Simulation summary

At the r2SCAN+D3(BJ) level, HfZrTi2Te8 (space group P2/m) shows a ΔEf of -0.92 eV atom⁻¹.
According to TPSS, ordered NiGe0.125Si0.875 (space group Pm, no. 6) (remark: doubtful: it includes the strain energy of another functional's geometry) has a ΔEf of -0.49 eV atom⁻¹.
At the DFT-PBEsol level, O4SiW (space group F-43m, no. 216) (1.5 GPa) shows a density of states N(E) averaged over approximately EF ± 0.2 eV of 0.802 states/eV per atom.
At the DFT-r2SCAN level, ordered SnS0.25Se0.25Te0.5 (space group Pm, no. 6) shows an average distance from the Sn site to its first coordination shell of 3.109 angstrom.
At the DFT-PBE level, ordered PbS0.5Se0.5 (space group P3m1, no. 156) shows an electron band mass of 0.29 m0.
At the rev-vdW-DF2 level, PdSSe (space group Pca2_1, no. 29) (-1.5% uniaxial deformation along [010]) shows a volume of 20.0 Å^3/atom.
According to GW (G₀W₀@PBE), GeSi2 (space group Imm2, no. 44) (+1.6% equibiaxial strain in (001), other strain components zero) has a calculated bandgap energy of 0.87 eV.
According to DFT-PBE, RhCo3 (space group Pmm2) (+1.5% uniaxial strain along [001]) has a volume of 11.9 Å^3/atom.
According to MS2, hexagonal cadmium selenide has a Hill-averaged shear modulus GH of 14.48 GPa, a VRH-averaged elastic modulus E of 39.70 GPa, a single-crystal elastic constant C11 of 71.78 GPa, a single-crystal elastic constant C12 of 44.20 GPa and a single-crystal elastic constant C13 of 37.52 GPa. Experimentally, it has a shear modulus of 15.3 GPa, a Young's modulus of 50 GPa, a C11 of 74.1 GPa, a C12 of 45.16 GPa (hexagonal, single crystal, 298 K) and a C13 of 39.4 GPa.
According to PET-OMAD-S (machine-learned potential), InGa5Sb2As4 (space group Pm) has a ΘD (elastic) of 261.7 K.
According to DFT-PBEsol, a sheet of SnGeSe2 (+1.2% biaxial strain in its plane) (remark: doubtful: the k-points may have missed a band edge, or a crossing of bands) has an electron band mass of 0.50 m0.
According to PET-OMat-S (machine-learned potential), GdRu2 intermetallic (space group Fd-3m, no. 227) ((001)-plane biaxial strain: -2.4%) has an energy relative to the unstrained structure of 2.001 meV per atom and a mean in-plane stress σ∥ (positive = tensile) of -0.890 GPa.
At the DFT-PBEsol level, PbGe (space group P63mc) (+1.5% biaxial strain in the (11-20) plane) shows a density of states N(E) averaged over approximately EF ± 0.2 eV of 0.187 states/eV per atom, an average vF of 4.847 10⁵ m/s, an energy relative to the unstrained structure of 3.593 meV per atom and a mean in-plane stress σ∥ (positive = tensile) of 1.206 GPa.
At the DFT-PBE level, ordered SnGe0.5Si1.5N4 (space group Pm, no. 6) ((010)-plane biaxial strain: -1%) (remark: doubtful) shows a hole effective mass (harmonic mean over directions) of 2.327 m0.
At the DFT-PBE level, AlAsGaN (space group Pmm2, no. 25) shows a ΔEf of -0.32 eV atom⁻¹.
According to PBE+D3(BJ), AuAgSn3 intermetallic (space group C2, no. 5) (remark: doubtful: it includes the strain energy of another functional's geometry) has a ΔEf of -0.04 eV atom⁻¹.
At the r2SCAN+rVV10 level, zinc cadmium tin oxide (Zn2Cd3Sn3O8) (space group P4mm, no. 99) shows a calculated bandgap energy of 0.00 eV.
At the CHGNet 0.3.0 (machine-learned potential) level, α-CsCl (space group Pm-3m) (+1.5% biaxial strain in the (001) plane) shows a volume of 38.4 Å^3/atom. Experiment gives unstrained CsCl (Pm-3m) a volume of 34.84 Å³/atom (diffraction).
According to PET-MAD-S 1.6 (machine-learned potential), B1 cesium iodide has a volume of 58.6 Å^3/atom. When CsI (Pm-3m) is measured, the volume is 47.62 Å³/atom (diffraction).
At the revPBE level, As2Ba2Mn3O2 (space group I-4m2, no. 119) shows a density of states N(E) averaged over approximately EF ± 0.2 eV of 0.329 states/eV per atom and a maximum local spin moment of 4.078 μB.
At the DFT (LDA) level, PtS5SeSn2 (space group P3m1, no. 156) (+1% strain along [0001], no Poisson relaxation) shows a calculated bandgap energy of 0.37 eV.
At the PET-OMat-S (machine-learned potential) level, MnPdPtNi (space group Pmmm) (at 4 GPa) shows a volume of 13.5 Å^3/atom.
According to PBE+D3(BJ), zirconium tin sulfide (ZrSnS4) (space group P2/m, no. 10) has a volume of 22.2 Å^3/atom.
At the DFT-PBE level, ordered Zn0.25Hg0.75Se (space group P-43m, no. 215) shows a polycrystalline longitudinal sound velocity of 3.077 km/s, a speed of sound (shear waves, polycrystal) of 1.504 km/s and a ΘD (elastic) of 163.9 K.
According to HSE06@PBE, O6Pb2SbTa (space group Amm2, no. 38) has a calculated bandgap energy of 1.20 eV.
At the DFT-PBE level, AlBi2Ga2N (space group I-4m2, no. 119) shows a volume of 24.6 Å^3/atom.
At the CHGNet 0.3.0 (machine-learned potential) level, yttrium scandium aluminum nitride (YSc2Al2N5) (space group R3m, no. 160) (6 GPa) shows a volume of 10.6 Å^3/atom.
At the DFT-PBE level, Dy7Mn4HgGa12 intermetallic (space group P4/m, no. 83) shows a volume of 20.1 Å^3/atom.
At the DFT-PBE level, silver indium hafnium oxide (AgInHf2O6) (space group P4/mmm, no. 123) shows a volume of 13.6 Å^3/atom.
According to PBE+D3(BJ), Cd2Ti2P3Cl3 (space group C2/m) (at 3 GPa) has a cell parameter a of 16.62 angstrom, a cell length b of 3.522 angstrom, a c lattice constant of 6.552 angstrom, a ρ_calc of 4.538 g cm⁻³, a mean distance to the closest neighbouring atom of 2.466 angstrom and a minimum first-shell coordination distance d_min of P of 2.362 angstrom.
According to PET-OMAD-S (machine-learned potential), K2SeBr6 (space group Fm-3m) (-0.5% biaxial strain in the (001) plane) has a volume of 30.6 Å^3/atom. Experiment gives unstrained K2SeBr6 (Fm-3m) a volume of 30.91 Å³/atom (diffraction).
At the DFT-PBEsol level, ordered Ba0.5Ca0.5Si2 (space group C222_1, no. 20) ((010)-plane biaxial strain: +2.25%) shows a maximum distance from Ba to its first-shell neighbors of 4.067 angstrom and a strain perpendicular to the (010) plane of -1.139 %.